{"compound": "Ga2Al3P5", "space_group": "I-4m2", "system": "at 6 GPa", "method": "DFT (PBE)", "cell parameter a [Å]": 3.813, "cell length c [Å]": 26.89, "density [g/cm3]": 3.188, "mean nearest-neighbour (NN) spacing [Å]": 2.332, "min. Al–1NN distance [Å]": 2.331, "longest Al–X distance (X = first-shell neighbor) [Å]": 2.334}
{"compound": "InGaSb2", "space_group": "P3m1", "system": "at 3 GPa", "method": "DFT (PBEsol)", "cell parameter a [Å]": 4.363, "cell length c [Å]": 7.233, "density [g/cm3]": 5.960, "mean nearest-neighbour (NN) spacing [Å]": 2.648, "min. Sb–1NN distance [Å]": 2.609, "longest Sb–X distance (X = first-shell neighbor) [Å]": 2.768}
{"compound": "rhombohedral Sb", "method": "DFT (PBEsol)", "cell parameter a [Å]": 4.313, "cell length c [Å]": 11.03, "density [g/cm3]": 6.826, "mean nearest-neighbour (NN) spacing [Å]": 2.920, "min. Sb–1NN distance [Å]": 2.920, "longest Sb–X distance (X = first-shell neighbor) [Å]": 3.291, "measured": "a = 4.307, c = 11.273 Å (trigonal), density 6.7 g/cm³ (rhombohedral, 293 K)"}
{"compound": "Ge₂SSe", "space_group": "R-3m", "method": "DFT (PBE)", "cell parameter a [Å]": 3.917, "cell length c [Å]": 19.17, "density [g/cm3]": 5.012, "mean nearest-neighbour (NN) spacing [Å]": 2.750, "min. Se–1NN distance [Å]": 2.808, "longest Se–X distance (X = first-shell neighbor) [Å]": 2.808}
{"compound": "β-quartz SiO₂", "system": "-3% biaxial strain in the (0001) plane", "method": "DFT (PBEsol)", "cell parameter a [Å]": 4.931, "cell length c [Å]": 5.756, "density [g/cm3]": 2.470, "mean nearest-neighbour (NN) spacing [Å]": 1.610, "min. Si–1NN distance [Å]": 1.610, "longest Si–X distance (X = first-shell neighbor) [Å]": 1.610, "measured": "unstrained SiO2 (high quartz (hexagonal), P6222): a = 5.01, c = 5.47 Å (high-temperature form); unstrained SiO2 (β-quartz, P6222): density 2.533 g/cm³"}
{"compound": "CdMnS₂", "space_group": "Cm", "method": "DFT (PBEsol)", "cell parameter a [Å]": 6.948, "b [Å]": 12.04, "cell length c [Å]": 6.541, "density [g/cm3]": 4.213, "mean nearest-neighbour (NN) spacing [Å]": 2.417, "β angle of the conventional unit cell [deg]": 90.03}
{"compound": "NbMo3S8", "space_group": "Pmm2", "system": "-2.4% biaxial strain in the (010) plane", "method": "r2SCAN+D3(BJ)", "cell parameter a [Å]": 3.137, "b [Å]": 12.27, "cell length c [Å]": 5.437, "density [g/cm3]": 5.056, "mean nearest-neighbour (NN) spacing [Å]": 2.395, "min. S–1NN distance [Å]": 2.392}
{"compound": "PbCr₂Nb₂O₉", "space_group": "Cmc2₁", "method": "PBE+U", "cell parameter a [Å]": 24.26, "b [Å]": 5.627, "cell length c [Å]": 5.568}
{"compound": "SnGe₃Se₃Te", "space_group": "Pm", "system": "-4.5% biaxial strain in the (001) plane", "method": "rev-vdW-DF2", "cell parameter a [Å]": 4.437, "b [Å]": 3.819, "cell length c [Å]": 11.55, "density [g/cm3]": 5.948, "mean nearest-neighbour (NN) spacing [Å]": 2.661, "min. Se–1NN distance [Å]": 2.583}
{"compound": "MnAl₄Sn", "space_group": "C222₁", "method": "DFT (PBE)", "cell parameter a [Å]": 5.022, "b [Å]": 8.599, "cell length c [Å]": 9.529}
{"compound": "Zr₂Nb₃C₂N₃", "space_group": "Cm", "method": "DFT (PBEsol)", "cell parameter a [Å]": 10.50, "b [Å]": 3.197, "cell length c [Å]": 7.744, "density [g/cm3]": 7.743, "mean nearest-neighbour (NN) spacing [Å]": 2.199, "β angle of the conventional unit cell [deg]": 119.5}
{"compound": "Ca₂Mn₂N", "space_group": "P4/mmm", "method": "DFT (PBE)", "cell parameter a [Å]": 5.060, "cell length c [Å]": 3.743, "density [g/cm3]": 3.536, "mean nearest-neighbour (NN) spacing [Å]": 2.390, "min. Mn–1NN distance [Å]": 1.872, "longest Mn–X distance (X = first-shell neighbor) [Å]": 3.147}
{"compound": "wurtzite BeO", "space_group": "P6₃mc", "method": "DFT (PBE)", "cell parameter a [Å]": 2.713, "cell length c [Å]": 4.407, "density [g/cm3]": 2.956, "mean nearest-neighbour (NN) spacing [Å]": 1.657, "min. O–1NN distance [Å]": 1.657, "longest O–X distance (X = first-shell neighbor) [Å]": 1.665, "measured": "a = 2.7, c = 4.38 Å (wurtzite), density 3.03 g/cm³ (293 K)"}
{"compound": "LiHfZr₂", "space_group": "Pmm2", "system": "at 6 GPa", "method": "DFT (PBEsol)", "cell parameter a [Å]": 2.966, "b [Å]": 4.925, "cell length c [Å]": 5.318, "density [g/cm3]": 7.864, "mean nearest-neighbour (NN) spacing [Å]": 2.966}
{"compound": "layered α-LiAlO₂", "system": "+2.4% biaxial strain in the (0001) plane", "method": "DFT (PBEsol)", "cell parameter a [Å]": 2.871, "cell length c [Å]": 14.10, "density [g/cm3]": 3.263, "mean nearest-neighbour (NN) spacing [Å]": 1.988, "min. Li–1NN distance [Å]": 2.132, "longest Li–X distance (X = first-shell neighbor) [Å]": 2.132, "measured": "unstrained LiAlO2 (R-3m): a = 2.799, c = 14.18 Å; unstrained LiAlO2 (α, R-3m): density 3.4 g/cm³ (theoretical density)"}
{"compound": "WMoS₃Se", "system": "nanosheet, +0.8% uniaxial strain in its plane, at right angles to a shortest lattice vector", "method": "DFT (r2SCAN)", "cell parameter a [Å]": 3.213, "b [Å]": 5.612, "mean nearest-neighbour (NN) spacing [Å]": 2.426, "vertical distance between the top and bottom atoms [Å]": 3.256, "min. Mo–1NN distance [Å]": 2.406, "longest Mo–X distance (X = first-shell neighbor) [Å]": 2.543}
{"compound": "LiRhPtBi", "space_group": "F-43m", "method": "DFT (PBEsol)", "cell parameter a [Å]": 6.391, "density [g/cm3]": 13.08, "mean nearest-neighbour (NN) spacing [Å]": 2.767}
{"compound": "AuSbS₂", "space_group": "P3m1", "method": "DFT (PBEsol)", "cell parameter a [Å]": 4.458, "cell length c [Å]": 5.854, "density [g/cm3]": 6.310, "mean nearest-neighbour (NN) spacing [Å]": 2.434, "min. S–1NN distance [Å]": 2.432, "longest S–X distance (X = first-shell neighbor) [Å]": 2.635}
{"compound": "Hf₃Nb₅C₂N₆", "space_group": "Amm2", "method": "DFT (r2SCAN)", "cell parameter a [Å]": 4.425, "b [Å]": 6.417, "cell length c [Å]": 12.67, "density [g/cm3]": 10.23, "mean nearest-neighbour (NN) spacing [Å]": 2.199, "min. N–1NN distance [Å]": 2.189}
{"compound": "CsCl-type TiFe", "method": "DFT (PBE)", "cell parameter a [Å]": 2.950, "density [g/cm3]": 6.710, "mean nearest-neighbour (NN) spacing [Å]": 2.555, "measured": "a = 2.976 Å (superlattice lines not definitely detectable, X-ray diffraction), density 6.5 g/cm³ (298 K, as-cast)"}
{"compound": "In₅P₄As", "space_group": "I-4m2", "method": "DFT (PBE)", "cell parameter a [Å]": 4.249, "cell length c [Å]": 29.98, "density [g/cm3]": 4.744, "mean nearest-neighbour (NN) spacing [Å]": 2.594}
{"compound": "2H-SiC", "system": "-0.5% uniaxial strain along [11-20]", "method": "DFT (PBEsol)", "cell parameter a [Å]": 3.076, "cell length c [Å]": 5.053, "density [g/cm3]": 3.226, "mean nearest-neighbour (NN) spacing [Å]": 1.880, "min. C–1NN distance [Å]": 1.880, "longest C–X distance (X = first-shell neighbor) [Å]": 1.897, "measured": "unstrained SiC (α (2H), P63mc): density 3.18 g/cm³ (single crystal, whiskers); unstrained SiC (α, wurtzite, P63mc): a = 3.081, c = 5.039 Å"}
{"compound": "Y₂C₂N₄O", "space_group": "C2/c", "system": "+1% biaxial strain in the (001) plane", "method": "DFT (PBE)", "cell parameter a [Å]": 12.99, "b [Å]": 5.975, "cell length c [Å]": 5.841, "density [g/cm3]": 4.142, "mean nearest-neighbour (NN) spacing [Å]": 1.588, "min. C–1NN distance [Å]": 1.232}
{"compound": "ferroelectric LiTaO₃", "space_group": "R3c", "method": "DFT (PBEsol)", "cell parameter a [Å]": 5.140, "cell length c [Å]": 13.77, "density [g/cm3]": 7.460, "mean nearest-neighbour (NN) spacing [Å]": 1.940, "measured": "a = 5.153, c = 13.755 Å (rhombohedral), density 7.454 g/cm³ (R3c)"}
{"compound": "Ta2NbTe6", "space_group": "Cm", "system": "+1.5% biaxial strain in the (100) plane", "method": "PBE+D3(BJ)", "cell parameter a [Å]": 14.35, "b [Å]": 3.653, "cell length c [Å]": 9.343, "density [g/cm3]": 8.841, "mean nearest-neighbour (NN) spacing [Å]": 2.742, "min. Nb–1NN distance [Å]": 2.672}
{"compound": "AlB₇P₈", "space_group": "P-6m2", "system": "at 4 GPa", "method": "PBE+D3(BJ)", "cell parameter a [Å]": 6.550, "cell length c [Å]": 6.292, "density [g/cm3]": 2.490, "mean nearest-neighbour (NN) spacing [Å]": 1.870, "min. Al–1NN distance [Å]": 2.096, "longest Al–X distance (X = first-shell neighbor) [Å]": 2.096}
{"compound": "Sn2GeSiO8", "space_group": "Cmm2", "system": "-1.5% biaxial strain in the (010) plane", "method": "DFT (PBE)", "cell parameter a [Å]": 6.388, "b [Å]": 6.537, "cell length c [Å]": 5.969, "density [g/cm3]": 6.211, "mean nearest-neighbour (NN) spacing [Å]": 1.876, "min. Ge–1NN distance [Å]": 1.901}
{"compound": "hexagonal WSi2", "space_group": "P6222", "method": "DFT (PBEsol)", "cell parameter a [Å]": 4.582, "cell length c [Å]": 6.611, "density [g/cm3]": 9.946, "mean nearest-neighbour (NN) spacing [Å]": 2.565, "d_min(W–any atom) [Å]": 2.576, "measured": "a = 4.614, c = 6.414 Å (hexagonal), density 10.12 g/cm³ (CrSi2 type (C40), X-ray density)"}
{"compound": "Ba2TiSnO6", "space_group": "P4/mmm", "method": "DFT (r2SCAN)", "cell parameter a [Å]": 5.744, "cell length c [Å]": 4.079, "density [g/cm3]": 6.630, "mean nearest-neighbour (NN) spacing [Å]": 2.176}
{"compound": "Ta4BC", "space_group": "I422", "method": "DFT (r2SCAN)", "cell parameter a [Å]": 5.672, "cell length c [Å]": 4.933, "density [g/cm3]": 15.63, "mean nearest-neighbour (NN) spacing [Å]": 2.441}
{"compound": "In₃Sb", "space_group": "Pmm2", "system": "-3.6% biaxial strain in the (100) plane", "method": "DFT-LDA", "cell parameter a [Å]": 3.284, "b [Å]": 5.165, "cell length c [Å]": 5.860, "density [g/cm3]": 7.789, "mean nearest-neighbour (NN) spacing [Å]": 3.193, "min. In–1NN distance [Å]": 3.190}
{"compound": "Ni₂Zn₃Si", "space_group": "Fd-3m", "system": "at 9 GPa", "method": "DFT (PBE)", "cell parameter a [Å]": 10.53, "density [g/cm3]": 7.783, "mean nearest-neighbour (NN) spacing [Å]": 2.372, "min. Zn–1NN distance [Å]": 2.445, "longest Zn–X distance (X = first-shell neighbor) [Å]": 2.799, "relative volume change [%]": -5.725, "measured": "Ni2Zn3Si (eta (unfilled Ti2Ni type), Fd-3m) at ambient pressure: a = 10.718 Å"}